DFT results

[PET-OMat-S (machine-learned potential)] Nb2NiAl3 [R-3m]: elastic constant C44 = 104.8 GPa, Poisson's ratio (Hill average) = 0.218, longitudinal speed of sound in a polycrystal = 6.961 km/s, transverse speed of sound in a polycrystal = 4.180 km/s, elastic Debye temperature = 557.8 K
[r2SCAN meta-GGA] Ga2Au2ScLa [C2/m]: density of states within about 0.4 eV of the Fermi level = 0.469 states/eV per atom, highest zone-centre vibration of the computed cell = 238.3 cm⁻¹
[DFT (PBEsol)] tetragonal scheelite BVO [I4_1/a]: static dielectric constant = 52.3; vs lab value: BiVO4 (monoclinic scheelite): static permittivity 68 (ceramic, at microwave frequency)
[SCAN] Ti2LaSi4 [I4/mmm], in the LaTi2Ga4 lattice: density of states within about 0.2 eV of the Fermi level = 0.451 states/eV per atom
[CHGNet 0.3.0 (machine-learned potential)] ordered LaAl0.25Ga0.75 [Cm] (remark: doubtful: it relaxed to a cell whose proportions differ from the given one's by over 8%): lowest optical phonon at the zone centre (negative if imaginary) = 34.59 cm⁻¹
[r2SCAN meta-GGA] Fe2Ni2Ga [R-3m], on the lattice of Fe2Ni2Al: density of states within about 0.2 eV of the Fermi level = 0.784 states/eV per atom, spin polarisation near the Fermi level = -60.66 %, largest spin moment on one atom = 2.874 μB
[DFT-LDA] PtV4 [R-3m]: density of states within about 0.2 eV of the Fermi level = 1.081 states/eV per atom
[AM05] MnFe2Si [Fm-3m], +0.75% uniaxial strain along [001]: magnetic moment = 0.75 μB per atom; vs lab value: unstrained MnFe2Si (Fm-3m): saturation moment per atom 0.65 μB (magnetization)
[r²SCAN-L] Al3Sc2 [P4/m]: density of states within about 0.2 eV of the Fermi level = 0.608 states/eV per atom
[r2SCAN meta-GGA] V2Ga [I4/mmm]: density of states within about 0.2 eV of the Fermi level = 0.847 states/eV per atom, mean Fermi velocity = 2.894 10⁵ m/s, shear modulus (Hill average) = 92.12 GPa, Young's modulus (Hill average) = 234.4 GPa, elastic constant C11 = 255.7 GPa, elastic constant C12 = 158.6 GPa
[r²SCAN+SOC] In3Au2Sb [P-4m2]: density of states within about 0.2 eV of the Fermi level = 0.383 states/eV per atom
[PET-OMat-S+D3(BJ) (machine-learned potential)] Zn3BeSe2Te2 [Pmm2]: volume = 23.7 Å³ per atom
[DFT-LDA] monoclinic sodium azide: formation energy = -0.44 eV per atom; vs lab value: NaN3 (R-3m): formation enthalpy 21.71 kJ/mol (298 K)
[r2SCAN meta-GGA] Sn2Si2CGe3 [Amm2], under uniaxial strain of -1.5% in the [001] direction: longest distance from Ge to its first shell of neighbours = 2.588 Å, mean transverse strain = 0.443 %
[HISS] Sc2Zr4C3 [C2/m]: volume = 17.2 Å³ per atom
[r2SCAN meta-GGA] ordered CsNa0.5Li0.5Te0.25Se0.75 [Fmm2], under an applied pressure of 4.5 GPa: lowest optical phonon at the zone centre (negative if imaginary) = 51.57 cm⁻¹